[MACE-MPA-0+D3(BJ) (machine-learned potential)] silver tetrachlorogallate (AgGaCl4) [C2/m] (remark: without LO-TO splitting): highest Γ-point phonon frequency = 288 cm-1
[DFT-PBE] 4H-zinc sulfide, biaxially strained by +1.6% in the (0001) plane (remark: without LO-TO splitting): highest Γ-point phonon frequency = 321 cm-1; vs measured: unstrained ZnS (F-43m): highest zone-centre phonon 277.5 cm⁻¹ (16 K, Raman scattering)
[DFT-PBEsol] barium sulfide (BaS) [P63/mmc], [1-100] axis strained uniaxially by +1.6% (remark: without LO-TO splitting): highest Γ-point phonon frequency = 228 cm-1; vs measured: unstrained BaS (Fm-3m): highest zone-centre phonon 150 cm⁻¹ (infrared reflection TO mode)
[DFT-r2SCAN] titanium dioxide (TiO2) [P42/nmc] (remark: without LO-TO splitting): highest Γ-point phonon frequency = 671 cm-1; vs measured: TiO2 (rutile, P42/mnm): highest zone-centre phonon 24.78 THz, or 826.6 cm⁻¹ (B2g mode, Raman scattering)
[SevenNet-0 (machine-learned potential)] CuPt-ordered GaAlAs2 [R3m] (remark: without LO-TO splitting): highest Γ-point phonon frequency = 293 cm-1
[PET-MAD-S 1.6 (machine-learned potential)] ZrSiC2 [P63mc] (remark: without LO-TO splitting): highest Γ-point phonon frequency = 828 cm-1
[MACE-MPA-0 (machine-learned potential)] Al2 La1 O6 Sc1 [P4/mmm] (remark: without LO-TO splitting): highest Γ-point phonon frequency = 852 cm-1
[PET-OMat-S (machine-learned potential)] La2 Ni1 O6 V1 [P4/mmm] (remark: without LO-TO splitting): highest Γ-point phonon frequency = 714 cm-1
[PBE+D4] beta-indium monoselenide, 0.5 GPa (remark: without LO-TO splitting): highest Γ-point phonon frequency = 229 cm-1; vs measured: InSe (P63/mmc) at ambient pressure: highest zone-centre phonon 226.7 cm⁻¹ (single crystal, Raman)
[PET-OMat-S (machine-learned potential)] Mg2 Pd1 [P6222] (remark: without LO-TO splitting): highest Γ-point phonon frequency = 276 cm-1
[DFT-PBEsol] Pb3 S2 Se1 [P-3m1] (remark: without LO-TO splitting): highest Γ-point phonon frequency = 228 cm-1
[DFT-PBEsol] Br3 Cs2 F3 Pt1 [Fmm2] (remark: without LO-TO splitting): highest Γ-point phonon frequency = 540 cm-1